Formula  Space group  expt.  Functional  Result
triclinic C₂₈H₈F₁₀S₄  P-1  -  r²SCAN+rVV10  energy offset between the first and second valence bands 0.76 eV
hexagonal GaTe  -  GaTe (P63/mmc): smallest direct gap 1.45 eV (film, optical transmission)  GW (G0W0 from r²SCAN)  theoretical smallest valence-to-conduction band separation at the same k-point 1.73 eV; quasiparticle renormalization factor Z at the VBM 0.78; quasiparticle residue at the bottom of the conduction band 0.79; theoretical band gap in the presence of spin-orbit coupling 1.06 eV; theoretical minimum direct band gap with spin-orbit coupling 1.64 eV
monoclinic CoN₂H₆Cl₂  C2/m  -  HSE06  theoretical band gap Eg 4.4 eV
KCeAlS4  P21/m  -  HSE06  theoretical smallest valence-to-conduction band separation at the same k-point 1.32 eV; theoretical band gap in the presence of spin-orbit coupling 1.23 eV
triclinic C₁₁H₁₁Cl₂N₃O₃  P-1  -  r²SCAN+rVV10 shifted to the HSE06 gap  direct optical absorption onset E_onset at 1 μm⁻¹ 3.70 eV; theoretical absorption onset energy minus bandgap 0.18 eV; direct optical absorption onset E_onset at 10 μm⁻¹ 3.70 eV; α_dir(589 nm) 0.00 per μm; theoretical maximum power conversion efficiency of a 0.5 μm thick solar cell from direct absorption 0.5 %
Ti3Ta3Sb2  R32  -  r2SCAN  Im ε_inter at ħω = 0.5 eV 75; Im ε_inter at ħω = 0.75 eV 36; Im ε_inter at ħω = 1 eV 24; Im ε_inter at ħω = 1.25 eV 28; Im ε_inter at ħω = 1.5 eV 31; Im ε_inter at ħω = 2 eV 24
hexagonal intermetallic MgZnGa  P-6m2  -  r2SCAN  3d orbital population per Zn atom (occupied states) 10; Zn 3d-band center vs. EF (occupied states) -7.92 eV; 4s orbital population per Ga atom (occupied states) 1.6; Ga 4s-band center vs. EF (occupied states) -6.75 eV; 4p orbital population per Ga atom (occupied states) 3.4; Ga 4p-band center vs. EF (occupied states) -3.21 eV
orthorhombic Bi₃GaTe₆ (bismuth gallium telluride)  Cmc2₁  -  r²SCAN+rVV10  6s orbital population per Bi atom (occupied states) 2.0; Bi 6s-band center vs. VBM (occupied states) -10.80 eV; 6p orbital population per Bi atom (occupied states) 2.5; 4s orbital population per Ga atom (occupied states) 1.2; Ga 4s-band center vs. VBM (occupied states) -7.07 eV; 4p orbital population per Ga atom (occupied states) 1.9
tetragonal Ni₁₅Al₄Sb (nickel aluminum antimonide)  P4/mmm  -  r2SCAN  incompressibility 199 GPa
cubic CoSe2  Pa-3  -  r2SCAN  average partial charge on cobalt by Bader partitioning 0.57 e; average partial charge on selenium by Bader partitioning -0.28 e
triclinic C₁₄H₁₂MnNO₃  P-1  -  r²SCAN+rVV10  stiffness matrix element C11 20.8 GPa; stiffness matrix element C12 7.3 GPa; stiffness matrix element C13 8.9 GPa; stiffness matrix element C22 21.3 GPa; stiffness matrix element C23 9.1 GPa; stiffness matrix element C33 17.4 GPa
orthorhombic intermetallic Mg₅Au₂Sn₂  Cmce  -  r2SCAN  450 nm reflectance 79 %; 550 nm reflectance 79 %; 633 nm reflectance 78 %; 650 nm reflectance 77 %